DFT results

According to HSE06, I_Cl (site 1 of 2) in Cs₂NiBrCl₅ [I4mm, #107] (5% I doping) has a theoretical maximum gap around the Fermi energy of 1.180 eV and a theoretical HOMO-LUMO energy gap ΔEHL of 1.180 eV.
At the SCAN+rVV10 level, neutral V_Te in Ba₂AgCuTe₂F₂ [P-4m2, #115] (32 atoms per supercell) shows a theoretical maximum gap around the Fermi energy of 1.435 eV and a theoretical HOMO-LUMO energy gap ΔEHL of 1.435 eV.
According to HSE06, Se_I in a sheet of SrHI (on 1 of 8 sublattice sites) has a theoretical maximum gap around the Fermi energy of 3.147 eV, a theoretical HOMO-LUMO energy gap ΔEHL of 1.574 eV and a total spin magnetic moment of the cell of 1 Bohr magnetons.
At the HSE06 level, Rb_Ba in Ba₂LaTaO₆ [C2/m, #12] (25% Rb doping) shows a theoretical maximum gap around the Fermi energy of 3.857 eV, a theoretical HOMO-LUMO energy gap ΔEHL of 1.178 eV, a total spin magnetic moment of the cell of 1 Bohr magnetons and a max. atomic spin moment ms of 0.704 Bohr magnetons.
At the r2SCAN level, neutral V_Cd in cubic CdO₂ [Pa-3, #205] (24 atoms per supercell) (remark: doubtful: the moment doesn't fit the electron count, so bands are partly filled on this k-mesh) shows a theoretical maximum gap around the Fermi energy of 1.925 eV and a theoretical HOMO-LUMO energy gap ΔEHL of 0.000 eV.
At the r2SCAN level, Y₆Sc₄Al₂PN₁₁ [P1, #1] shows a theoretical maximum gap around the Fermi energy of 0.703 eV and a theoretical HOMO-LUMO energy gap ΔEHL of 0.703 eV.
According to HSE06, Ge_P (site 2 of 2) in BaH₂SiP₄O₁₄ [P-1, #2] (on 1 of 8 sublattice sites) has a theoretical maximum gap around the Fermi energy of 5.075 eV, a theoretical HOMO-LUMO energy gap ΔEHL of 2.098 eV, a total spin magnetic moment of the cell of 1 Bohr magnetons and a max. atomic spin moment ms of 0.797 Bohr magnetons.
At the N12 level, Rb_Sr in SrAl₄O₇ [C2/c, #15] (on 1 of 4 sublattice sites) shows a theoretical maximum gap around the Fermi energy of 3.936 eV and a theoretical HOMO-LUMO energy gap ΔEHL of 0.497 eV. Measurements on SrAl4O7 (C2/c) find an optical gap of 5.11 eV (powder, doped with 15% Dy3+, combustion synthesis, UV absorption).
At the DD-r2SCANH level, neutral V_O (site 1 of 3) in langasite Ba₃Fe₃Si₂TaO₁₄ (46 atoms per supercell) (remark: not the ground state) shows a theoretical maximum gap around the Fermi energy of 2.874 eV, a theoretical HOMO-LUMO energy gap ΔEHL of 2.874 eV, a total spin magnetic moment of the cell of 30 Bohr magnetons and a max. atomic spin moment ms of 4.064 Bohr magnetons.
According to HSE06, Cs_Ba (14-fold site) in Ba₅P₄ [Cmce, #64] (on 1 of 20 sublattice sites) has a theoretical maximum gap around the Fermi energy of 1.550 eV and a theoretical HOMO-LUMO energy gap ΔEHL of 0.000 eV.
At the HSE06 level, rhombohedral LaGaO₃ [R-3c, #167] shows a theoretical maximum gap around the Fermi energy of 5.443 eV and a theoretical HOMO-LUMO energy gap ΔEHL of 5.443 eV. In the lab, LaGaO3 (Pnma) shows a band gap of 4.4 eV.
At the TASK level, Se_O (site 2 of 4) in SrBi₂O₄ [C2/m, #12] (on 1 of 16 sublattice sites) shows a theoretical maximum gap around the Fermi energy of 3.625 eV and a theoretical HOMO-LUMO energy gap ΔEHL of 3.625 eV.
According to HSE06, neutral Heᵢ in Mg₂CuAs₂O₈ [P-1, #2] (26 atoms per supercell) has a theoretical maximum gap around the Fermi energy of 4.118 eV, a theoretical HOMO-LUMO energy gap ΔEHL of 4.118 eV, a total spin magnetic moment of the cell of 2 Bohr magnetons and a max. atomic spin moment ms of 0.770 Bohr magnetons.
At the LC-ωPBE level, Hg_Ag (site 2 of 2) in Sc₃PdAg₃O₈ [C2/m, #12] (on 1 of 6 sublattice sites) shows a theoretical maximum gap around the Fermi energy of 2.047 eV, a theoretical HOMO-LUMO energy gap ΔEHL of 0.000 eV, a total spin magnetic moment of the cell of 1 Bohr magnetons and a max. atomic spin moment ms of 0.393 Bohr magnetons.
At the HSE06 level, Ga₂Al₅As₇ [R3m, #160] shows a theoretical maximum gap around the Fermi energy of 1.928 eV and a theoretical HOMO-LUMO energy gap ΔEHL of 1.928 eV.
According to DSH, F_Cl (site 1 of 2) in RbICl₆ [C2/m, #12] (on 1 of 24 sublattice sites) (remark: doubtful: the cells may differ in a second way, such as a distortion that only some of them made, so their differences needn't come from the stated change) has a theoretical maximum gap around the Fermi energy of 3.429 eV and a theoretical HOMO-LUMO energy gap ΔEHL of 3.429 eV.